Calculated properties

1. Sn3Si4C5Ge2 (Cm, monoclinic): PBEsol ΔH_f 0.37 eV atom⁻¹
2. Sr3Ru2SnO9 (Cmmm, orthorhombic), -1.5% (001) biaxial strain: PBE largest Sn–ligand distance in the first coordination shell 2.026 angstrom, strain component in the direction normal to (001) 0.825 %
3. γ-nickel: rSCAN electronic density of states near the Fermi level (within about 0.2 eV) 1.386 states/eV per atom, average Fermi velocity 3.300 10⁵ m/s, spin polarization near the Fermi level -79.82 %, largest local magnetic moment (spin contribution) 0.755 μB [lab value: ordered moment = 0.62 μB (for Ni, neutron scattering)]
4. Nb3MoS4Se4 (Pm, monoclinic): PBE+D3(BJ) average nearest-neighbor distance at the 6-coordinate Nb site 2.522 angstrom